Calculated properties

| Compound | Space group | System | lab value | Functional | V/N [Å3/atom] |
|---|---|---|---|---|---|
| SbSBr | Pnma, orthorhombic | (100) biaxial strain, ε = -1.2% | unstrained SbSBr (Pnma): volume 26.75 Å³/atom (diffraction) | PBE+D3(BJ) | 25.8 |